ScBi2SbS6 [P1] by HSE06 (remark: doubtful: it includes the strain energy of another functional's geometry) => mixing energy relative to ScBi3S6 and ScSb3S6 in the R-3 structure 2.206 meV per atom
CaMgO2 [Pmmn], +1.6% biaxial strain in the (001) plane by BLYP => calculated energy gap 4.01 eV
SnSi4C5 [I-4] by LDA (remark: doubtful: it includes the strain energy of another functional's geometry) => E_form -0.05 eV/atom
NiSnF6 [No. 148], at 2.5 GPa by HSE06 => unit-cell edge length a 5.031 Å, c 13.83 Å, calculated density 4.787 g/cm³, nearest-neighbor distance averaged over all atoms 1.969 Å, shortest Sn–X distance (X in the first shell) 1.965 Å, maximum distance from Sn to its first-shell neighbors 1.965 Å; vs expt.: NiSnF6 (R-3) at ambient pressure: a = 5.152, c = 13.763 Å